Formula & Symmetry & Case & Method & Result & lab value \\
\hline
Bi2WO6 & Aea2 & - & DFT-r2SCAN & unit cell dimension a 5.492 Å; b-axis lattice constant 16.61 Å; cell length c 5.510 Å; density ρ 9.222 g/cc; nearest-neighbor distance averaged over all atoms 1.991 Å; average bond length from W to its 4 closest atoms 1.843 Å & Bi2WO6 (Aea2): a = 5.461 Å (nanostructure, powder XRD, on the paper's own axes); Bi2WO6 (Pca21): density = 9.5 g/cm³ \\
Sn3Si5 & P3m1 & Al substituting for Si (site 4 of 5), 20% Al & DFT-r2SCAN & unit cell dimension a 4.090 Å; cell length c 14.22 Å; ⟨d⟩ from the doped site to its 4 NNs 2.533 Å; ΔV/V (per-atom volumes) 2.712 % & - \\
Pb3SSeTe & C2/m & Cl substituting for S, 1 in 6 & DFT-r2SCAN & unit cell dimension a 14.68 Å; b-axis lattice constant 4.436 Å; cell length c 12.52 Å; ⟨d⟩ from the doped site to its 6 NNs 3.191 Å; ΔV/V (per-atom volumes) 0.832 % & - \\
orthorhombic InB$_{3}$P$_{2}$As$_{2}$ & Amm2, No. 38 & Cd$_{In}$, 16.7% Cd-doped & DFT-r2SCAN & unit cell dimension a 3.469 Å; b-axis lattice constant 7.196 Å; cell length c 10.32 Å; ⟨d⟩ from the doped site to its 4 NNs 2.392 Å; ΔV/V (per-atom volumes) -0.498 % & - \\
tetragonal francium platinum hydride (Fr$_{2}$PtH$_{2}$) & I4/mmm, No. 139 & - & DFT-r2SCAN & unit cell dimension a 4.520 Å; cell length c 13.61 Å & - \\
orthorhombic SiO$_{2}$ & P2$_{1}$2$_{1}$2$_{1}$, No. 19 & Zn$_{Si}$ (site 2 of 2), on 1 of 8 sublattice sites & DFT-PBEsol & unit cell dimension a 7.152 Å; b-axis lattice constant 7.287 Å; cell length c 7.150 Å; ⟨d⟩ from the doped site to its 4 NNs 1.879 Å; ΔV/V (per-atom volumes) 4.907 % & - \\
tetragonal intermetallic Zn$_{12}$In & I4/mmm, No. 139 & Ga$_{Zn}$ (site 3 of 3), 8.33% Ga-doped & DFT-r2SCAN & unit cell dimension a 8.976 Å; cell length c 5.121 Å; ⟨d⟩ from the doped site to its 10 NNs 2.753 Å; ΔV/V (per-atom volumes) 1.713 % & - \\
Mg4Ru2IrAu & C2/m & - & DFT-r2SCAN & unit cell dimension a 7.658 Å; b-axis lattice constant 4.421 Å; cell length c 7.656 Å; density ρ 9.364 g/cc; nearest-neighbor distance averaged over all atoms 2.664 Å; average bond length from Ru to its 8 closest atoms 2.709 Å & - \\